Fe (Im-3m): theory against experiment

### Young's modulus
| source | value | notes |
|---|---|---|
| lab | 211 GPa | bcc |
| PBE | 183.5 GPa | calculated |
| EAM (force field) | 207.7 GPa | calculated |
| PBEsol | 257.8 GPa | calculated |
| LDA | 304 GPa | calculated |
| PET-OMat-S (machine-learned potential) | 199.9 GPa | calculated |

### C44
| source | value | notes |
|---|---|---|
| lab | 116 GPa | α (ferrite), single crystal |
| lab | 112 GPa | α, single crystal, 293 K, ultrasonic |
| lab | 118 GPa | bcc, single crystal, 298 K |
| PET-OMat-S (machine-learned potential) | 98.91 GPa | calculated |
| PBE | 79.83 GPa | calculated |
| PBEsol | 122.4 GPa | calculated |
| EAM (force field) | 116.8 GPa | calculated |
| LDA | 150.9 GPa | calculated |

### Density
| source | value | notes |
|---|---|---|
| lab | 7.88 g/cm³ | α (bcc), 293 K |
| lab | 7.87 g/cm³ | α, bcc, 298 K |
| lab | 7.874 g/cm³ | at STP |
| LDA | 8.905 g/cm³ | calculated |

### Debye temperature
| source | value | notes |
|---|---|---|
| lab | 453 K | calorimetric, fit to whole heat capacity curve |
| LDA | 551.8 K | calculated |
| PBE | 433.3 K | calculated |

### C11
| source | value | notes |
|---|---|---|
| lab | 234 GPa | bcc, single crystal, 298 K |
| lab | 237 GPa | α, single crystal |
| PBE | 248 GPa | calculated |
| EAM (force field) | 227.7 GPa | calculated |
| PET-OMat-S (machine-learned potential) | 203.6 GPa | calculated |
| LDA | 353.7 GPa | calculated |
| PBEsol | 313.6 GPa | calculated |

### Longitudinal speed of sound
| source | value | notes |
|---|---|---|
| lab | 5.95 km/s | polycrystal, 295 K |
| lab | 5.9 km/s | isotropic material |
| lab | 5957 m/s, or 5.957 km/s | 293 K |
| PBEsol | 6.388 km/s | calculated |
| PBE | 5.741 km/s | calculated |
| LDA | 6.799 km/s | calculated |

### Bulk modulus
| source | value | notes |
|---|---|---|
| lab | 170 GPa | isothermal |
| lab | 168 GPa | - |
| PBE | 173.1 GPa | calculated |
| LDA | 248.1 GPa | calculated |
| PBEsol | 217.6 GPa | calculated |

### Volume
| source | value | notes |
|---|---|---|
| lab | 11.78 Å³/atom | 298 K, diffraction |
| lab | 11.77 Å³/atom | 300 K, diffraction |
| lab | 11.73 Å³/atom | diffraction |
| lab | 11.64 Å³/atom | 10 K, diffraction |
| LDA | 10.4 Å³/atom | calculated |
| PBE | 11.45 Å³/atom | calculated |
| PET-OMat-S (machine-learned potential) | 11.39 Å³/atom | calculated |
| RPBE | 11.83 Å³/atom | calculated |
| MACE-MPA-0 (machine-learned potential) | 11.9 Å³/atom | calculated |
| PBEsol | 10.83 Å³/atom | calculated |
| EAM (force field) | 11.64 Å³/atom | calculated |
| WC | 10.98 Å³/atom | calculated |